Simulation summary

At the LAK level, a slab cut parallel to the (101) plane of GeO₂ (about 7 Å thick, with selenium in place of the outermost oxygen) shows a valence band maximum below the vacuum level of 5.49 eV.
According to revTPSS, a (100) slab of CdHgS₂ in Pmn2₁, No. 31 (film 12.7 angstroms in thickness) has a valence band maximum below the vacuum level of 5.73 eV.
At the PBEsol level, the (11-20) surface of B2AsSb in P3m1 (7.1 Å film) shows a valence band maximum below the vacuum level of 5.01 eV.
According to PBE, a (112̄0) slab of lonsdaleite Si (5.7 Å thick hydrogen-passivated film) has a valence band maximum below the vacuum level of 5.23 eV.
According to r2SCAN+D4, a 2D sheet of Bi₄BrCl₃O₄ in Amm2, No. 38 (2 layers thick) (remark: doubtful) has a valence band maximum below the vacuum level of 7.63 eV.
According to PBEsol, a (100) slab of HfO₂ in P4₂/nmc, No. 137 (film 5.3 angstroms in thickness) has a valence band maximum below the vacuum level of 4.65 eV.
At the PBEsol level, a (010) slab of LaO₃Y in C2/m, No. 12 (film 3.8 angstroms in thickness) shows a valence band maximum below the vacuum level of 4.32 eV.
According to PBE, a 2D sheet of PbTe has a valence band maximum below the vacuum level of 4.58 eV.
In the lab, MgO (Fm-3m) shows an ionisation energy of 9.1 eV (UPS). According to PBE, a (110) slab of MgO (film 16.5 angstroms in thickness) has a valence band maximum below the vacuum level of 4.67 eV.
At the LDA level, a 2D sheet of STeW in P3̄m1, No. 164 (2 layers thick) shows a valence band maximum below the vacuum level of 3.81 eV.
At the LDA level, a (001) slab of tetragonal γ-AlLiO₂ (film 14.1 angstroms in thickness) shows a valence band maximum below the vacuum level of 6.65 eV.
According to HSE06, a 2D sheet of GaInTe₂ (remark: doubtful) has a valence band maximum below the vacuum level of 5.71 eV.
At the PBE+D3(BJ) level, a sheet of HfSSe in P3m1 (2 layers) shows a valence band maximum below the vacuum level of 5.72 eV.
Experimentally, the (110) surface of ZnTe (F-43m) has an ionisation energy of 5.76 eV ((110) face). At the PBEsol level, the (110) surface of ZnTe in F-43m (8.7 Å film) shows a valence band maximum below the vacuum level of 5.23 eV.
At the PBE level, a (010) slab of NbO₅V in Cm, No. 8 (film 7.5 angstroms in thickness) shows a valence band maximum below the vacuum level of 7.02 eV.
According to PBE, a (110) slab of cubic BN (film 5.1 angstroms in thickness) has a valence band maximum below the vacuum level of 6.48 eV.
According to HSE06@PBE, a slab cut parallel to the (010) plane of Ga₂Se₃ (about 12 Å thick, with tellurium in place of the outermost selenium) has a valence band maximum below the vacuum level of 5.64 eV.
At the r2SCAN level, a (010) slab of AgCl₃Li₂ in Immm, No. 71 (film 13.1 angstroms in thickness) shows a valence band maximum below the vacuum level of 5.81 eV.
According to PBE, a slab cut parallel to the (110) plane of O₂Ti (approximately 10 Å thick) has a valence band maximum below the vacuum level of 7.38 eV.
According to r2SCAN+D3(BJ)-ATM, a (112̄0) slab of Cd₄CsP₃ in R3̄m, No. 166 (film 6.5 angstroms in thickness) has a valence band maximum below the vacuum level of 4.19 eV.
At the HSE06@PBE level, a 2D sheet of Ge₄SSe₂Te shows a valence band maximum below the vacuum level of 4.61 eV.
According to PBE, a (010) slab of AsGa₃P₂ in Imm2, No. 44 (film 17.8 angstroms in thickness) has a valence band maximum below the vacuum level of 5.09 eV.
According to r2SCAN, a sheet of BiSbSeTe2 in R3m (1 layer) (remark: doubtful) has a valence band maximum below the vacuum level of 5.23 eV.
At the PBE+D3(BJ) level, a 2D sheet of alpha-BrNZr (2 layers thick) shows a valence band maximum below the vacuum level of 6.39 eV.